When Sc3BiSeTe5 [#8] (ε_biax = -1% in the (100) plane) is calculated with vdW-DF2, the volume is 33.6 Å³ per atom.
When GeSi2 [#119] (ε_biax = -2% in the (001) plane) is calculated with r2SCAN meta-GGA, the strain normal to the (001) plane is 1.441 %.
When Ni2AgGa2 [#164] is calculated with r2SCAN-L, the formation energy is -0.12 eV per atom.
When MgTaAu2 [P4/mmm] is calculated with HSE06 hybrid DFT, the calculated band gap is 0.00 eV.
When PdGeS3 [#12] is calculated with optB88-vdW, the volume is 21.8 Å³ per atom.
We ran MACE-MPA-0 (machine-learned potential) on Ca2PdCuP2 [#187] (remark: without LO-TO splitting) and found that its highest zone-center phonon is 284 cm⁻¹.
We ran DFT (PBEsol) on Rb2InBiBrCl5 [#1] and found that its bulk modulus is 16 GPa.
When Cd4SSeTe2 [R3m] (-1% biaxial strain in the (0001) plane) is calculated with r2SCAN meta-GGA, the energy relative to the unstrained cell is 1.540 meV/atom and the mean in-plane stress, positive in tension is -0.802 GPa.
Measurements on BaS3 (P21212) find a volume of 24.16 Å³/atom (diffraction). We ran DFT (PBEsol) on BaS3 [P-421m] and found that its volume is 23.8 Å³ per atom.
When BaMg2Zn2 [#139] is calculated with PET-MAD-S 1.6 (machine-learned potential), the shear modulus (Hill average) is 11.86 GPa, the Young's modulus (Hill average) is 31.62 GPa, the elastic constant C11 is 37.00 GPa, the elastic constant C12 is 29.98 GPa, the elastic constant C13 is 26.74 GPa and the elastic constant C33 is 42.13 GPa.
When Mg2Cu3In [#65] is calculated with HSE06 hybrid DFT, the bulk modulus is 76 GPa.
We ran PET-OMat-S (machine-learned potential) on W [Im-3m] (-0.5% uniaxial strain along [111]) and found that its energy relative to the unstrained cell is 0.439 meV/atom and its uniaxial stress, positive in tension is -1.792 GPa.